Computed values

## VPdSi (space group P63/mmc, hexagonal)
vdW-DF-cx results
magnetization M: 0.12 Bohr magnetons per atom

## Y2MnRu3Si4 (space group C222, orthorhombic)
HISS results
magnetization M: 0.32 Bohr magnetons per atom

## CuNiGe3O8 (space group Cm, monoclinic), ε_biax = -2.25% in the (100) plane
DFT-PBEsol results
remark: doubtful: two programs disagree under PBEsol
magnetization M: 0.23 Bohr magnetons per atom

## ZrTiF6 (space group Fm-3m)
DFT-PBEsol results
remark: not the ground state
magnetization M: 0.25 Bohr magnetons per atom

## RuTaO4 (space group I41md)
SCAN results
magnetization M: 0.17 Bohr magnetons per atom

## CoAg2SnSe4 (space group I-4, tetragonal)
DFT-r2SCAN results
remark: not the ground state
magnetization M: 0.38 Bohr magnetons per atom

## L12-ordered Pt3Ni, shear strain of +6.75% between the [110] and [001] directions
DFT-r2SCAN results
magnetization M: 0.41 Bohr magnetons per atom

## Ni5Tl (space group Cmmm, orthorhombic)
HISS results
remark: doubtful: the cell isn't fully relaxed
magnetization M: 0.80 Bohr magnetons per atom

## Fe4Pt5 (space group I4/mmm)
DFT-PBEsol results
magnetization M: 1.42 Bohr magnetons per atom

## ZnRhF6 (space group R-3, rhombohedral)
vdW-DF-C09 results
magnetization M: 0.12 Bohr magnetons per atom

## NiSnF6 (space group R-3, rhombohedral), -3% uniaxial strain parallel to [0001]
r2SCAN-L results
magnetization M: 0.25 Bohr magnetons per atom

## VTe2 (space group R3m, rhombohedral)
rVV10 results
magnetization M: 0.31 Bohr magnetons per atom

## EuAgSn3 (space group I4mm)
PBEsol+U results
magnetization M: 1.41 Bohr magnetons per atom

## CrCo8 (space group I4/mmm, tetragonal)
DFT-r2SCAN results
remark: doubtful: the cell isn't fully relaxed
magnetization M: 1.86 Bohr magnetons per atom

## InMnSn (space group P4/nmm, tetragonal)
DFT-PBEsol results
magnetization M: 0.96 Bohr magnetons per atom

## L10 CoPt (space group P4/mmm, tetragonal)
DFT-HSE06 results
remark: doubtful: the cell isn't fully relaxed
magnetization M: 1.34 Bohr magnetons per atom
experimental value: net moment 1.2 μB/atom

## ordered EuSe0.5Te0.5 (space group Pmmn, orthorhombic)
DFT (LDA) results
magnetization M: 3.47 Bohr magnetons per atom

## AgCr2BiCl8 (space group I422, tetragonal)
DFT-r2SCAN results
remark: not the ground state
magnetization M: 0.67 Bohr magnetons per atom

## Sc2CrN3 (space group I4/mmm)
rVV10 results
remark: not the ground state
magnetization M: 0.47 Bohr magnetons per atom

## Mn2Ge (space group P63/mmc, hexagonal), ε_biax = -1% in the (0001) plane
r2SCAN+rVV10 results
magnetization M: 2.09 Bohr magnetons per atom

## RuNiCu (space group P4mm, tetragonal)
DFT-PBEsol results
magnetization M: 0.07 Bohr magnetons per atom

## MgFePt2 (space group P4/mmm)
DFT (LDA) results
magnetization M: 0.84 Bohr magnetons per atom

## Sr2OsRuFe2Si4 (space group C222, orthorhombic)
DFT-HSE06 results
remark: not the ground state
magnetization M: 0.51 Bohr magnetons per atom

## PtNO2F6 (space group Cmmm, orthorhombic), P = 1 GPa
r2SCAN+D3(BJ) results
magnetization M: 0.10 Bohr magnetons per atom

## CaVZnF6 (space group P312), +3.6% biaxial strain in the (0001) plane, other dimensions held
DFT-PBEsol results
magnetization M: 0.33 Bohr magnetons per atom

## VCr2S6 (space group P-31m, trigonal)
r2SCAN+SOC results
magnetization M: 0.58 Bohr magnetons per atom

## FeCo4Mn (space group P6/mmm), -1.2% uniaxial strain along [0001]
OFR2 results
remark: doubtful
magnetization M: 0.69 Bohr magnetons per atom

## Hg2MnZnS2Se2 (space group P1, triclinic), ε_biax = +3% in the (001) plane
DFT-HSE06 results
magnetization M: 0.00 Bohr magnetons per atom

## NiPtF6 (space group R-3, rhombohedral), ε_biax = +0.75% in the (10-10) plane
DFT-r2SCAN results
magnetization M: 0.25 Bohr magnetons per atom
experimental value: unstrained NiPtF6 (LiSbF6 type, R-3): saturation moment per atom 0.136 μB (4.2 K, magnetization vs 1/H)

## PbRuTeO6 (space group P312, trigonal), ε_biax = -2% in the (0001) plane
DFT-r2SCAN results
magnetization M: 0.22 Bohr magnetons per atom

## MnNbAl (space group P63/mmc)
DFT (LDA) results
magnetization M: 0.67 Bohr magnetons per atom

## HfFe2Pd9 (space group P-3m1)
WC results
remark: not the ground state
magnetization M: 0.71 Bohr magnetons per atom